ordered Cd0.5Mg0.5S (space group R3m), under biaxial strain of +1.5% in the (0001) plane; AM05; calculated band gap 1.98 eV
Cu2O (space group Pn-3m), +2.4% biaxial strain in the (001) plane; MACE-MPA-0 (machine-learned potential); volume 13.3 Å³ per atom; vs experimental value: unstrained Cu2O (Pn-3m): volume 12.97 Å³/atom (diffraction)